DFT results

r2SCAN gives the Mo-Pd compound MoPd3 in Pmm2 a volume of 14.9 Å³ per atom. r2SCAN gives La3AuAl3Si2 in P-62m a volume of 22.7 Å³ per atom. MS1 gives ZrSi5C4Ge2 in P3m1 a volume of 14.2 Å³ per atom. vdW-DF-cx predicts that the Ca-Ag compound CaAg5 in F-43m has a volume of 19.4 Å³ per atom. optPBE-vdW predicts that Ca2HFCl2 in P-4m2 has a volume of 17.3 Å³ per atom. MEAM (force field) gives gamma′-Ni3Al a volume of 11.4 Å³ per atom. r²SCAN+D3(BJ) gives Sc2O3 (scandium oxide) in C2/m a volume of 11.9 Å³ per atom. When Sc2O3 (Ia-3) is measured, the volume is 11.89 Å³/atom (296 K, diffraction). PBEsol gives Mg2Sc6BO in Fm-3m a volume of 19.2 Å³ per atom. HSE06 predicts that Ga4AlN4Sb in R3m has a volume of 14.2 Å³ per atom. PET-OMAD-S+D3(BJ) (machine-learned potential) predicts that In5Al2P4As3 in R3m ((0001) biaxial strain, ε = +1.6%) has a volume of 24.8 Å³ per atom. rigid-ion Morse (force field) gives scheelite ZrGeO4 a volume of 10.5 Å³ per atom. In experiments on it, the volume is 10.41 Å³/atom (diffraction). PBEsol gives In2Se in P-3m1 a volume of 26.2 Å³ per atom. HSE06 predicts that Sr2PdCu in R3m has a volume of 32.9 Å³ per atom. rVV10 gives WTa2S2Se4 in Cm a volume of 21.4 Å³ per atom. PET-OMAD-S+D3(BJ) (machine-learned potential) gives SnGe5N8 in Pm a volume of 12.7 Å³ per atom. LDA predicts that LiZnSb (lithium zinc antimonide) in F-43m has a volume of 20.0 Å³ per atom.